Calculations on CdCl2-type NiCl2 (space group R-3m) with a test of r2SCAN+U+rVV10's magnetic order (no splitting calculated) yield a HSE06 mean altermagnetic band splitting of 0.000 eV. With PBE, we obtain for Pt5In6 (space group P4/mmm) a bulk modulus K of 116 GPa. With r2SCAN+U, we obtain for Na2CoCl4 (space group Pnma) (remark: the magnetic order is undecided) a magnetization M of 0.0 μ_B/atom. Calculations on Li4GeO4 (space group Cmcm) with r2SCAN yield a volume per atom of 10 Å3/atom. Experimentally, Li4GeO4 (Cmcm) has a volume of 9.60 Å³/atom (diffraction). With r2SCAN+rVV10, we obtain for HgAu2GeTe4 (space group I222) a theoretical density of 8.22 g cm⁻³ and an E_coh of 2.86 eV per atom. Calculations on Nb2GaC MAX phase (space group P63/mmc) with r2SCAN yield a formation energy per atom of -0.6 eV per atom. Calculations on Rb7Pd4O8 (space group C2/m) with r2SCAN yield a volume per atom of 19 Å3/atom. Calculations on Ba2FeO4 (space group Cmce) with r2SCAN+U yield a largest atomic magnetic moment of 3.37 Bohr magnetons, a saturation magnetic polarisation J_s of 0.44 T and a min(E_non-FM) − E_FM of 1 meV per magnetic atom. With HSE06, we obtain for CsBiTe4 (space group P4/nbm) a calculated bandgap of 0.1 eV. Calculations on MoH (space group P63/mmc) with r2SCAN yield a magnetization M of 0.0 μ_B/atom. With G0W0@r2SCAN, before the exciton, we obtain for RbZn2PS (space group I4mm) a calculated fundamental gap from G0W0 without electron–hole interaction of 3.13 eV. Calculations on Al3B2P5O20 (space group P21) with r2SCAN yield a theoretical density of 2.46 g cm⁻³, an energy above the lowest-energy combination of other phases of 18 meV/atom and an E_coh of 5.92 eV per atom. With r2SCAN+rVV10, we obtain for EuH2S2 (space group R-3m) a volume per atom of 18 Å3/atom. Calculations on Rb2CrCl2F4 (space group I4/mmm) with r2SCAN+U yield a largest atomic magnetic moment of 1.61 Bohr magnetons, a saturation magnetic polarisation J_s of 0.00 T and a min(E_non-FM) − E_FM of -1 meV per magnetic atom. With r2SCAN+rVV10, we obtain for IrTeBr (space group P3m1) an exfoliation energy (E_exf) of 18.5 meV Å⁻². Calculations on CaPbF4 (space group I41/amd) with r2SCAN yield a magnetization M of 0.0 μ_B/atom.